Calculated properties

Compound  Symmetry  System  Method  Remark  Result  expt.
1T'-molybdenum ditelluride  -  -  LDA  -  DOS within ~0.4 eV of EF 0.377 states/eV per atom  -
rhombohedral NiCoHfSi₃  R3m, #160  -  WC  -  DOS within ~0.2 eV of EF 0.349 states/eV per atom  -
Mn7Pd9  I4/mmm  at 9 GPa  PET-OMat-S (machine-learned potential)  not the ground state  volume per atom 14.0 Å³ per atom  -
Heusler Ni₂MnSb  Fm3̄m, #225  -  PET-OMat-S (machine-learned potential)  without LO-TO splitting  highest-frequency Γ mode without LO–TO splitting 195 cm-1  -
Pd3In2Sn3  R-3m  at 20 GPa  PET-OMAD-S (machine-learned potential)  -  volume per atom 17.1 Å³ per atom  -
cubic ZnPd₂Ag  Fm3̄m, #225  initial structure: I4/mmm  RPA@r²SCAN  -  energy per atom referenced to the Fm3̄m structure -0.53 meV/atom  -
Co2PtNi  P4/mmm  -  PBEsol  -  cell length a 3.579 Å; c-axis lattice parameter 3.652 Å; calculated density 13.20 g/cm³; avg. NN distance rNN 2.530 Å  -
rhombohedral Zn₃HgBe₃Se₇  R3m, #160  -  PBEsol  -  mh* (harmonic average over directions) 0.424 m_e  -
orthorhombic SnAlTi₆  Pmm2, #25  -  PET-OMAD-S (machine-learned potential)  -  volume per atom 16.8 Å³ per atom  -
TiVIr6  P-6m2  -  SevenNet-0 (machine-learned potential)  -  lowest optical-branch frequency at the BZ center (negative for an imaginary mode) 41.13 cm-1  -
Hg2Zn3S2Te3  R3m  -  PBEsol  -  volume per atom 26.9 Å³ per atom  -
Mo  P6/mmm  -  SCAN+rVV10  -  volume per atom 15.8 Å³ per atom  Mo (Im-3m): volume = 15.57 Å³/atom (diffraction)
Cd2Hg4S3Se3  P3m1  -  Stillinger-Weber (force field)  -  B0 59 GPa  -
monoclinic Fe₂RhIr₅Zr₈  Cm, #8  -  HSE06  -  computed energy gap 0.00 eV  -
monoclinic strontium superoxide  C2/c, #15  shear strain of +1.2% between the [100] and [010] directions  r²SCAN  -  DOS within ~0.2 eV of EF 1.023 states/eV per atom; strain energy Es 0.110 meV/atom; σ_shear 0.268 GPa  -
carbon dioxide-III  Cmce, #64  +1.5% biaxial strain parallel to (010)  r²SCAN+D4  -  volume per atom 14.3 Å³ per atom  unstrained CO2 (Pa-3): volume = 14.82 Å³/atom (150 K, diffraction)
ZnWN2  P63mc  at 5 GPa  r²SCAN  -  volume per atom 10.4 Å³ per atom  -
BaTl2O4  Cmcm  +0.5% uniaxial strain along [001]  PBEsol  -  volume per atom 15.6 Å³ per atom  -
orthorhombic lithium uranate  Cmmm, #65  -  r²SCAN  -  calculated density 5.863 g/cm³; avg. NN distance rNN 2.027 Å; b-axis length 8.385 Å; c-axis lattice parameter 3.489 Å; mean distance d_avg of the 6 nearest atoms from the Li site 2.254 Å  -
triclinic Ge₄Zn₂O₄Br₃Cl  P1, #1  external pressure of 4 GPa  r²SCAN+rVV10  -  volume per atom 16.7 Å³ per atom  -
monoclinic AuSr₂AsO₆  C2/m, #12  +1.5% biaxial strain parallel to (010)  PBEsol  -  volume per atom 13.4 Å³ per atom  -
Sn2Se  P63/mmc  -  r²SCAN  -  calculated density 6.599 g/cm³; avg. NN distance rNN 2.957 Å; cell length a 3.775 Å; c-axis lattice parameter 12.90 Å; mean distance d_avg of the 6 nearest atoms from the Sn site 3.119 Å  -
Ge2Te5  C2/m  +3.6% shear strain between [100] and [010]  optPBE-vdW  doubtful: the gap is so narrow that the bands may be crossed or inverted  computed smallest valence-to-conduction band gap at the same k-point 0.135 eV  -
triclinic Co₂Zr₂HfSc₂  P1, #1  -2% uniaxial strain parallel to [100]  PBEsol  -  DOS within ~0.4 eV of EF 1.127 states/eV per atom; strain energy Es 2.256 meV/atom; stress along the uniaxial loading direction (positive for tension) -1.904 GPa  -
orthorhombic Zn₄Sn₄Te₃Se₅  Cmm2, #35  ordered Cmm2 structure with 25% unlike-atom pairs  r²SCAN+rVV10  -  volume per atom 28.2 Å³ per atom  -
Zr4Cd  C2/m  -  SOGGA  -  DOS within ~0.2 eV of EF 1.054 states/eV per atom  -
Ag4CuIn5  P3m1  -  PBEsol  -  DOS within ~0.2 eV of EF 0.341 states/eV per atom  -
triclinic C₆H₄ClNO₂  P1̄, #2  external pressure of 4.5 GPa  HSE06+D3  -  computed energy gap 4.15 eV  -
rhombohedral Sn₂BiKO₆  R3, #146  -  LDA+U  -  conduction-band effective mass 0.86 m_e  -
orthorhombic NbY₃O₇  Cmcm, #63  +2.4% biaxial strain parallel to (001)  r²SCAN  -  computed smallest valence-to-conduction band gap at the same k-point 3.514 eV  -
rhombohedral Al₃Pu  R3̄m, #166  +3.6% uniaxial strain parallel to [112̄0]  r²SCAN  not the ground state  computed energy gap 0.00 eV  -
rhombohedral Al₄CuAg₂  R3m, #160  (0001) in-plane biaxial strain of -3%, no out-of-plane cell relaxation  PBEsol  doubtful  DOS within ~0.2 eV of EF 0.276 states/eV per atom  -